First-principles data

## boron nitride (BN), (110) thin film, ~9 Å thick
GGA-PBEsol results
VBM depth below vacuum: 6.70 eV

## TiZrSn2O6 [R3m, No. 160]
r2SCAN+rVV10 results
bulk modulus: 127 GPa

## NiMnSeTe [P3m1, No. 156], (11-20)-oriented surface, 3.9 Å thick
PET-OMat-S (machine-learned potential) results
γ_surf: 0.14 J m-2

## WMoGe2Si2 [P4mm]
SCAN results
DOS near E_F (about ±0.4 eV): 0.162 states/eV per atom

## B2 WMo [Pm-3m], (110) surface, 4.5 Å film
GGA-PBE results
calculated band-gap energy: 0.00 eV

## ordered Mg0.2Zn0.8S [I-4, No. 82], (100)-oriented surface, 8.6 Å thick
PBEsol+D3 results
remark: doubtful: it includes the strain energy of another functional's geometry
γ_surf: 1.31 J m-2

## Si2CGe [R3m, No. 160]
PBE+D3 results
DOS near E_F (about ±0.4 eV): 0.156 states/eV per atom

## 2-manganese tetraphosphide, (010)-oriented surface, 10.7 Å thick
GGA-PBEsol results
remark: doubtful
γ_surf: 1.10 J m-2

## W3S4Se2 [P3m1, No. 156], neutral vacancy on the S sublattice (site 1 of 4), relative to the pure elements, supercell of 36 atoms
rev-vdW-DF2 results
E_form: 3.63 eV

## MoSi2-type Au2Al [I4/mmm], (110) surface, 7.0 Å film
DFT-LDA results
γ_surf: 1.00 J m-2

## Si9Ge3N16 [P1], C substituting for N (site 3 of 16), 1 in 16
DFT-LDA results
substitution energy: 4.20 eV

## Cu2Y3 [P6_3/m, No. 176]
GGA-PBE results
calculated band-gap energy: 0.00 eV

## ordered InSe0.75S0.25 [C2/m, No. 12], isolated sheet, 1L
PET-OMAD-S+D3(BJ) (machine-learned potential) results
formation energy: -0.36 eV atom⁻¹

## α-quartz germanium dioxide, (0001)-oriented surface, 5.8 Å thick
rev-vdW-DF2 results
γ_surf: 1.73 J m-2

## NiCu, (11-20) film, about 7 Å thick ({110} on the underlying cubic axes)
DFT-LDA results
workfunction: 4.84 eV

## TeSe5 [C2, No. 5]
GGA-PBE results
hole effective mass (harmonic mean over directions): 0.328 m_e
G_Hill: 8.23 GPa
VRH Young's modulus: 20.21 GPa
maximum zone-centre vibrational frequency of the computational cell: 219.9 cm⁻¹
Hill-averaged Poisson ratio: 0.228
speed of sound (longitudinal, polycrystalline): 2.181 km s⁻¹

## ordered SnS1.5Se0.5 [Pm, No. 6]
PBE+D3(BJ) results
length of lattice vector a: 6.418 Å
unit-cell edge length b: 3.711 Å
lattice constant c: 11.79 Å
volumetric mass density: 4.880 g/cm³
average nearest-neighbor distance: 2.607 Å
β (conventional cell): 90.36 degrees

## monoclinic gallium oxide, (100)-oriented surface, 17.9 Å thick
HSE06@PBE results
electron affinity χ: 4.43 eV
observed: electron affinity = 4 eV (single crystal, (100) face, photoemission spectroscopy)

## Ta4GeC3 [P-43m], neutral Ta vacancy, 64-atom cell, from the pure elements
r²SCAN results
E_form: 3.88 eV

## SnPb4SeTe4 [R3m, No. 160], (11-20)-oriented surface, 4.6 Å thick
GGA-PBE results
electron affinity χ: 3.63 eV

## ordered Ge0.75Si0.25 [P6_3mc, No. 186]
optB86b-vdW results
calculated energy gap between occupied and unoccupied states: 0.196 eV

## AuCuSn8 [C222], Li substituting for Cu, 1 in 4
GGA-PBE results
length of lattice vector a: 6.484 Å
unit-cell edge length b: 12.23 Å
lattice constant c: 6.463 Å
average nearest-neighbor distance at the 8-coordinate dopant site: 2.862 Å
relative change in volume per atom: 0.273 %

## zinc germanium phosphide (ZnGeP2) [P-4m2, No. 115], neutral vacancy on the Ge sublattice, relative to the pure elements, supercell of 32 atoms
PET-OMAD-S (machine-learned potential) results
E_form: 3.80 eV

## NiCoGeSi [P2_1/m, No. 11], (001)-oriented surface, 11.7 Å thick
r²SCAN results
DOS near E_F (about ±0.2 eV): 0.431 states/eV per atom